DFT results

NaBaB11C (space group #44) by r2SCAN+rVV10 → theoretical minimum direct band gap 0.59 eV
BeB2C2 (space group Pm) by hybrid DFT (HSE06) → theoretical minimum direct band gap 3.18 eV
rubidium niobate (RbNbO3) (space group #148) by hybrid DFT (HSE06) → theoretical minimum direct band gap 5.49 eV
Cs7(CN)Br6 (space group #8) by hybrid DFT (HSE06) → theoretical minimum direct band gap 5.72 eV
CoPtGa2O6 (space group #54) by r2SCAN+U → theoretical minimum direct band gap 1.48 eV
manganese(II) molybdate (MnMoO4) (space group #4) by r2SCAN+U → theoretical minimum direct band gap 0.60 eV
Sr4AlTaO8 (space group Cmmm) by DFT (r2SCAN) → theoretical minimum direct band gap 4.09 eV
MnScN2 (space group #14) by DFT (r2SCAN) → theoretical minimum direct band gap 0.72 eV
YSbSe4 (space group #62) by HSE06+D3 → theoretical minimum direct band gap 1.93 eV, ρ 5.87 g/cc
NaLi2Ti3H3F18 (space group #1) by hybrid DFT (HSE06) → theoretical minimum direct band gap 6.70 eV
CsSb2Cl7 (space group Pnma) by hybrid DFT (HSE06) → theoretical minimum direct band gap 4.39 eV, theoretical E_gap with SO coupling 4.29 eV
Sb2Se2S (space group #164) by hybrid DFT (HSE06) → theoretical minimum direct band gap 0.39 eV; vs lab value: Sb2Se2S (alloy, Pnma): band gap 1.25 eV (nanostructure, optical absorption)